First-principles data

TaPd2 [Immm], -0.75% biaxial strain in the (100) plane | DFT (PBEsol) | average volume per atom 15.2 Å³ per atom [experiment: unstrained TaPd2 (Immm): volume = 15.36 Å³/atom (diffraction)]
Ba2Au2Ag2Sn3Ge [C2, No. 5] | DFT (PBEsol) | average volume per atom 24.9 Å³ per atom
CaPb4S5 [Immm, No. 71] | HSE06 hybrid DFT | computed minimum direct band gap 1.414 eV
RbLiCaTe2 [I-4m2, No. 119] | PET-OMAD-S (machine-learned potential) (remark: without LO-TO splitting) | ω_max(Γ) 277 1/cm
Sn3GeS2Se6 [P3m1], +1.6% biaxial strain in the (0001) plane, other dimensions held | rVV10 | ΔE vs. the undeformed cell 5.000 meV atom⁻¹ | ⟨σ∥⟩ (tension positive) 1.855 GPa
FeSi2 [Fm-3m] | PET-OMat-S (machine-learned potential) (remark: without LO-TO splitting) | ω_max(Γ) 303 1/cm
BaMn2SbAs [I4mm, No. 107] | DFT (PBEsol) (remark: not the ground state) | bulk modulus B0 71 GPa
pyrite-type silica, P = 1.5 GPa | PBE0 | computed minimum direct band gap 7.475 eV [experiment: SiO2 (P42/mnm) at ambient pressure: optical gap = 8.75 eV (single crystal, 290 K, optical absorption threshold)]
skippenite (Bi2Se2Te), biaxial ε∥ = +0.75%, (0001) plane | DD-r²SCANH | computed minimum direct band gap 1.155 eV [experiment: unstrained Bi2Se2Te (alloy, R-3m): band gap = 0.25 eV (ARPES at 10-80 K)]
BaPtGa [P4/nmm, No. 129] | MACE-MPA-0 (machine-learned potential) (remark: without LO-TO splitting) | ω_max(Γ) 173 1/cm
Zn6HgS6Se [R3m, No. 160] | HSE06 hybrid DFT (remark: without LO-TO splitting) | ω_max(Γ) 339 1/cm
BaHfSb2 [R-3m], on the lattice of BaHfAs2 | v2-sregTM | DOS within ~0.2 eV of EF 0.219 states/eV per atom | mean carrier speed at the Fermi energy 6.784 10⁵ m/s
Cd2Hg3Te5 [I-4m2, No. 119] | r2SCAN meta-GGA | formation enthalpy -0.34 eV/atom
LaLuO3 [Pnma] | r2SCAN meta-GGA | formation enthalpy -3.79 eV/atom
CaCuMnGe2 [I-4m2] | PET-OMat-S (machine-learned potential) | arithmetic mean of the Voigt and Reuss shear moduli 40.70 GPa | VRH Young's modulus 102.3 GPa | elastic stiffness c11 122.6 GPa | elastic stiffness c12 29.13 GPa | elastic stiffness c13 50.93 GPa | elastic stiffness c33 127.8 GPa
silver(II) sulfate [P-1, No. 2], biaxial ε∥ = +1.5%, (010) plane | r2SCAN meta-GGA (remark: without LO-TO splitting) | ω_max(Γ) 1104 1/cm [experiment: unstrained AgSO4 (beta, monoclinic CuSO4-related, P21/c): highest zone-centre phonon = 1184 cm⁻¹ (powder, Raman spectroscopy)]